| crystal | space group | case | functional | calculated energy gap [eV] | measured |
|---|---|---|---|---|---|
| gamma-LiBO2 | - | biaxially strained by -0.75% in the (001) plane | PW91 | 7.32 | unstrained LiBO2 (P21/c): optical gap = 7.56 eV (vacuum-UV transmission cutoff) |
| CsCl-type HgCa | - | - | optB88-vdW | 0.00 | band gap = 0 eV (B2 (CsCl type), a metal, no gap) |
| C | Fd-3m, no. 227 | - | PBE0@PBE | 5.92 | band gap = 5.5 eV (diamond, 298 K) |
| ZnCdS2 | P6_3mc, no. 186 | at the lattice parameters of HgZnS2 | HSE06@PBE | 2.38 | - |
| K2Te | Fm-3m, no. 225 | - | PBEsol | 2.19 | - |
| BaCO3 | R3m, no. 160 | - | HSE06@PBE | 6.50 | - |
| CaMg2Sb2 | P-3m1 | -1.5% biaxial strain in the (0001) plane | PBEsol | 0.85 | - |
| cubic perovskite HgCsF3 | - | at a pressure of 10 GPa | PBE | 0.80 | - |
| wurtzite GaN | P6_3mc, no. 186 | at a pressure of 8 GPa | GW (G0W0@PBE) | 3.41 | GaN (P63mc) at ambient pressure: band gap = 3.42 eV (direct) |
| Al2GaAs3 | I-4m2, no. 119 | - | HSE06@PBE | 2.01 | - |
| CuNa2O2 | I4/mmm, no. 139 | - | PBE | 0.00 | - |
| Al3Pt2 | P-3m1, no. 164 | at a pressure of 5 GPa | LDA | 0.00 | - |
| Al2BAs3 | P3m1 | on the lattice of Al2BP3 | BLYP | 0.77 | - |
| c-BP | - | uniaxial strain ε = +1% along [111] | HSE06@PBE | 1.93 | unstrained BP (adamantine, F-43m): band gap = 2.0 eV (300 K) |
| La6AlInN2 | Fm-3m | - | PBEsol | 0.00 | - |
| B3N2As | I-4m2 | -3% uniaxial strain along [100], other dimensions held | HSE06 | 1.00 | - |